Simulation summary

Task: estimate the PET-OMAD-S (machine-learned potential) result for trigonal Mg3Bi2.
Answer: stiffness matrix element C44 15.47 GPa, Poisson's ratio from the Hill-averaged bulk and shear moduli 0.316, polycrystalline longitudinal elastic wave velocity vl 3.196 km s⁻¹, S-wave velocity of the polycrystalline material 1.657 km s⁻¹ and Debye temperature ΘD from the average sound velocity 182.8 K
As measured, it has a longitudinal speed of sound of 3.12 km/s (polycrystal, resonant ultrasound spectroscopy), a transverse speed of sound of 1.522 km/s (polycrystal, resonant ultrasound spectroscopy) and a Debye temperature of 175 K (single crystal, calorimetric, T^3 term of low-temperature heat capacity).

Task: estimate the DFT-PBEsol result for ordered Ta0.5Nb0.5P in Pc, #7.
Answer: shear modulus (VRH average) 123.1 GPa, E_Hill 309.3 GPa, highest Γ-point phonon frequency of the simulation cell 416.4 cm-1, enthalpy of mixing ΔH_mix from the I41md end members NbP and TaP -1.320 meV/atom, Poisson's ratio from the Hill-averaged bulk and shear moduli 0.257 and polycrystalline longitudinal elastic wave velocity vl 6.465 km s⁻¹